A Br dopant on a Cl site (Br$_{\mathrm{Cl}}$) (site 2 of 3) in beta-Y$_{2}$NCl$_{3}$ (1/18 substitution) was studied in PET-OMAD-S (machine-learned potential), where its substitution energy equals 0.51 eV.

Within PBEsol, monoclinic nickel iridium silicide NiIr$_{2}$Si$_{2}$ (No. 12) is found to have a bulk modulus K of 232 GPa.

Within r2SCAN, a Si dopant on an Al site (Si$_{\mathrm{Al}}$) (9-fold site) in trigonal La-Ni-Al compound La$_{3}$NiAl$_{5}$ (No. 157) (1/15 substitution) is found to have a density of states N(E) averaged over approximately E$_{F}$ ± 0.4 eV of 0.590 states/eV per atom.

a monoclinic magnesium lead selenide Mg$_{3}$Pb$_{4}$Se$_{7}$(110) slab (No. 12) (film thickness 8.0 Å) was studied in r²SCAN+rVV10+SOC (remark: doubtful: it includes the strain energy of another functional's geometry), where its surface energy per unit area equals 0.45 J/m^2.

Within HISS+SOC, the (010) surface of Zn3SeTe2 (Cc) (6.3 Å film) is found to have an ionization energy of 5.93 eV.

A free-standing 2D crystal of monoclinic zirconium titanium tin selenide ZrTi$_{2}$Sn$_{2}$Se$_{10}$ (No. 12) (1L) was studied in rev-vdW-DF2, where its ionization energy equals 5.68 eV.

Within r2SCAN, Cl substituting for F (2-fold site) in CaAg5F8 (I-4) (1 in 16) is found to have a substitution energy of 1.15 eV.

Li substituting for Ga in Ba3Ga2Al3 (P63/mmc) (1 in 8) was studied in HSE06, where its density of states N(E) averaged over approximately E$_{F}$ ± 0.4 eV equals 0.369 states/eV per atom.

MnRu2Sn (Fm-3m) was studied in HSE06 (remark: not the ground state), where its density of states N(E) averaged over approximately E$_{F}$ ± 0.2 eV equals 0.706 states/eV per atom, its spin polarisation in the vicinity of the Fermi level equals 75.44 % and its highest spin magnetic moment among all atomic sites equals 4.055 Bohr magnetons. In the lab, it shows an ordered moment of 3.4 μB (for Mn, 15 K, neutron powder diffraction).

a tetragonal Rh-Zn compound Rh$_{5}$Zn(101) slab (No. 123) (film thickness 7.8 Å) was studied in r2SCAN, where its surface energy per unit area equals 2.32 J/m^2.

a monoclinic IrAsTe(010) slab (No. 14) (film thickness 12.3 Å) was studied in PBEsol (remark: doubtful: the gap is so narrow that the bands may be crossed or inverted), where its computed energy gap equals 0.05 eV.

A neutral As interstitial in Ga6Al2N5As3 (P1) (32-atom cell, from the pure elements) was studied in PBEsol, where its E$_{form}$ equals 2.47 eV.

A neutral S vacancy (V$_{\mathrm{S}}$) (site 1 of 10) in trigonal hafnium zirconium niobium sulfide Hf$_{2}$Zr$_{2}$NbS$_{10}$ (No. 156) (45-atom supercell) was studied in rVV10, where its density of states N(E) averaged over approximately E$_{F}$ ± 0.4 eV equals 0.376 states/eV per atom.

Within r2SCAN, fluorite plutonia is found to have a highest spin magnetic moment among all atomic sites of 4.203 Bohr magnetons.

orthorhombic Sr-Ca-Au-Al compound SrCa$_{3}$Au$_{8}$Al$_{4}$ (No. 44) was studied in PET-OMat-S (machine-learned potential), where its Voigt–Reuss–Hill shear modulus equals 28.76 GPa, its VRH-averaged elastic modulus E equals 72.20 GPa, its highest Γ-point phonon frequency of the simulation cell equals 280.9 cm⁻¹, its energy of mixing ΔE$_{mix}$ (reference states: CaAu$_{2}$Al and SrAu$_{2}$Al, both in space group P63/mmc) equals 10.36 meV atom⁻¹, its polycrystalline Poisson's ratio ν (Hill average) equals 0.255 and its longitudinal wave speed c$_{L}$ in a polycrystal equals 3.151 km/s.

tetragonal Mg-Y-Zn compound Mg$_{4}$Y$_{5}$Zn (No. 123) was studied in PBEsol, where its C33 equals 53.22 GPa, its C44 equals 44.30 GPa and its polycrystalline Poisson's ratio ν (Hill average) equals 0.281.

Within PBEsol, a Co dopant on a Fe site (Co$_{\mathrm{Fe}}$) (next to 3 Fe and 5 Si) in cubic iron silicide Fe$_{11}$Si$_{5}$ (No. 221) (1/22 substitution) is found to have a density of states N(E) averaged over approximately E$_{F}$ ± 0.4 eV of 0.757 states/eV per atom, a spin polarisation in the vicinity of the Fermi level of 37.39 %, a net spin magnetization integrated over the cell of 25.34 Bohr magnetons and a highest spin magnetic moment among all atomic sites of 2.597 Bohr magnetons.

Within r2SCAN, a Ta dopant on a Sr site (Ta$_{\mathrm{Sr}}$) in rock-salt strontium monoxide (1/16 substitution) (remark: doubtful: the run may have ended in a false, metastable or unconverged electronic or spin state) is found to have a substitution energy of 5.26 eV.

Within HSE06, La3LuO6 (R-3) is found to have a cell parameter a of 10.08 angstrom and a c-axis length of 11.69 angstrom.

A free-standing 2D crystal of monoclinic hafnium tin platinum selenide HfSn$_{2}$PtSe$_{8}$ (No. 8) (1L) was studied in rev-vdW-DF2, where its ionization energy equals 5.91 eV.

Within r²SCAN+rVV10, a N dopant on a S site (N$_{\mathrm{S}}$) in hexagonal MoSTe (No. 186) (1/8 substitution) (remark: doubtful: the moment doesn't fit the electron count, so bands are partly filled on this k-mesh) is found to have a computed E$_{gap}$ (HOMO-LUMO) of 0.000 eV.

Within PBEsol, a rhombohedral scandium iridium silicide Sc$_{4}$Ir$_{2}$Si(0001) slab (No. 166) (film thickness 14.6 Å) is found to have a work function φ of 2.67 eV.

Within r2SCAN, a neutral W-on-Ga antisite (W$_{\mathrm{Ga}}$) in cubic W-Ga compound WGa$_{4}$ (No. 229) (25-atom host supercell, W-rich regime) (remark: doubtful) is found to have an E$_{form}$ of 4.28 eV.

a monoclinic Sc-Zr-Au compound ScZr$_{2}$Au$_{6}$(010) slab (No. 12) (film thickness 7.7 Å) was studied in r²SCAN+SOC (remark: doubtful: it includes the strain energy of another functional's geometry), where its surface energy per unit area equals 1.05 J/m^2.